formula  space group  case  method  result  experimental value
triclinic Nb<sub>4</sub>CuLi<sub>3</sub>O<sub>12</sub>  P1, no. 1  -  r2SCAN  K<sub>0</sub> 133 GPa  -
alpha-gallium(III) oxide  R-3c, no. 167  -  PBE0  V/N 9.6 Å^3/atom  Ga2O3 (C2/m): volume = 10.44 Å³/atom (273 K, diffraction)
Hf4MnZn3  P4/mmm  -  r2SCAN  hyperbolic window width ΔE 0.00 eV; metric chroma (C*) 2; L* colour parameter 78; a* 2; CIE 1976 colour parameter b* 2; minimum plasma frequency over polarization directions 1.33 eV  -
wurtzite MgSe  P63mc  -  r2SCAN+rVV10  shear elastic modulus 17 GPa; Young modulus 45 GPa  -
orthorhombic VMgO<sub>3</sub>  Cmcm, no. 63  -  Meep, on r2SCAN with the gap of HSE06  wire-grid polarizer extinction ratio at 248 nm 2.6 dB; wire-grid transmittance T at λ = 248 nm 84 %  -
tetragonal MgAg<sub>2</sub>GeO<sub>4</sub>  I-4, no. 82  -  r2SCAN  K<sub>0</sub> 103 GPa  -
monoclinic W<sub>2</sub>La<sub>2</sub>O<sub>9</sub>  P2<sub>1</sub>/c, no. 14  -  r2SCAN+U  K<sub>0</sub> 119 GPa  -
monoclinic CrAsS<sub>3</sub>  C2/m, no. 12  -  r2SCAN+rVV10  V/N 20.9 Å^3/atom  -
tetragonal AgYTe<sub>2</sub>  P-42<sub>1</sub>m, no. 113  -  r2SCANh  calculated minimum direct energy gap 1.64 eV; bandgap calculated with spin–orbit coupling (SOC) 1.56 eV; density 6.27 g/cm^3; formation energy with respect to competing phases -2 meV/atom  density = 6.45 g/cm³ (tetragonal, AgGdTe2 type, X-ray)
delta′-dititanium nitride  -  -  r2SCAN  shear elastic modulus 115 GPa; Young modulus 287 GPa  -
orthorhombic CaO<sub>3</sub>  Aea2, no. 41  -  an independent-particle absorption spectrum (r2SCAN, shifted to HSE06's gap)  calculated absorption onset relative to the band gap 0.46 eV; optical anisotropy Δn (589 nm) 0.061; RI at 589 nm 1.71  -
monoclinic Cd<sub>2</sub>Ca<sub>2</sub>TeSe<sub>3</sub>  C2, no. 5  -  HSEsol, of the electrons alone, at long wavelengths  Δn 0.033; index of refraction 2.191  -
cubic Al<sub>2</sub>Ti<sub>3</sub>O  P4<sub>1</sub>32, no. 213  -  HSE06  calculated bandgap energy 0.00 eV  -
MgZnSe2  Pmn21  (010) surface  r2SCAN  specific surface energy 0.42 J/m2  -
hexagonal ZnAgBa  P6<sub>3</sub>/mmc, no. 194  -  r2SCAN  V/N 28.9 Å^3/atom  -
alpha-zinc pyrovanadate  -  -  r2SCAN  E<sub>f</sub> -2.25 eV/atom  -
trigonal Zr<sub>2</sub>N  P-31m, no. 162  -  r2SCAN  net magnetic moment μ 0.00 μB per atom  -
orthorhombic Sb<sub>2</sub>Se<sub>2</sub>S  Pnma, no. 62  -  HSE06+D3  V/N 25.1 Å^3/atom  -
monoclinic NbLaBa<sub>2</sub>O<sub>6</sub>  C2/m, no. 12  -  a fit to the RPA's screening (on r2SCAN's bands)  range-separation parameter μ 1.38 Å⁻¹  -
tetragonal ordered Hf<sub>0.5</sub>Zr<sub>0.5</sub>C  P4/mmm, no. 123  -  r2SCAN+rVV10  K<sub>0</sub> 242 GPa  -
TaW3  Immm  (112) surface  r2SCAN  specific surface energy 3.38 J/m2  -
(110) tetragonal BeCu<sub>2</sub>GeTe<sub>4</sub> surface  I-4, no. 82  -  r2SCAN+rVV10  work function Φ 5.20 eV  -
tetragonal MgSb<sub>2</sub>  I4<sub>1</sub>22, no. 98  -  HSE06  calculated minimum direct energy gap 1.40 eV  -
(331) cubic Ni<sub>7</sub>Re surface  Fm-3m, no. 225  -  r2SCAN  specific surface energy 2.59 J/m2  -
monoclinic Ba<sub>2</sub>GeP<sub>2</sub>  P2<sub>1</sub>/c, no. 14  -  Boltzmann equation in r2SCAN+rVV10  fraction of the phonon thermal conductivity carried by interband tunneling at 300 K (r2SCAN BTE) 5.17 %; ratio of largest to smallest principal lattice thermal conductivity at 300 K from the phonon Boltzmann equation at the r²SCAN level 1.12; lattice thermal conductivity along the least conductive direction at 300 K (BTE, r2SCAN) 2.15 W/mK; mean relative phonon linewidth at 300 K (BTE, r2SCAN) 1.63 %; directionally averaged lattice thermal conductivity κ<sub>L</sub> at 300 K from the r2SCAN phonon BTE 2.27 W/mK  -
orthorhombic ordered Cs<sub>0.75</sub>K<sub>0.25</sub>S  Immm, no. 71  -  r2SCAN+rVV10  K<sub>0</sub> 19 GPa  -
triclinic Cu<sub>5</sub>O<sub>10</sub>As<sub>2</sub>  P-1, no. 2  -  HSE06, on the structure from r2SCAN+U, of the electrons alone, at long wavelengths  HSE06 refractive index 1.976; Δn (HSE06) 0.174  -
rhombohedral Y<sub>3</sub>Se<sub>2</sub>  R-3m, no. 166  -  r2SCAN+rVV10  largest site-resolved magnetic moment 0.19 μ_B; magnetic polarization J 0.09 T; absolute spin polarisation at the Fermi level 37 %; FM stabilisation energy against the most favourable competing order 5 meV per magnetic atom  -
tetragonal AgRb<sub>5</sub>I<sub>4</sub>  I4/mmm, no. 139  -  HSE06  calculated bandgap energy 2.19 eV  -
(20-21) chromium aluminum carbide MAX phase surface  P6<sub>3</sub>/mmc, no. 194  without spin polarization  PBEsol  specific surface energy 2.45 J/m2  -
Sc3MgAu4  R-3m  (01-15) surface  r2SCAN  work function Φ 3.45 eV  -
(312) tetragonal dicobalt boride surface  I4/mcm, no. 140  -  r2SCAN  specific surface energy 2.78 J/m2  -